Computed values

Task: estimate the MACE-MPA-0 (machine-learned potential) result for CuIn4 [Ccce].
Answer: volume 23.9 Å³/atom

Q: What does DFT-LDA give for h-MgO (+1.5% uniaxial strain along [0001])?
A: The volume is 10.8 Å³/atom.
Measurements on unstrained MgO (Fm-3m) find a volume of 9.34 Å³/atom (diffraction).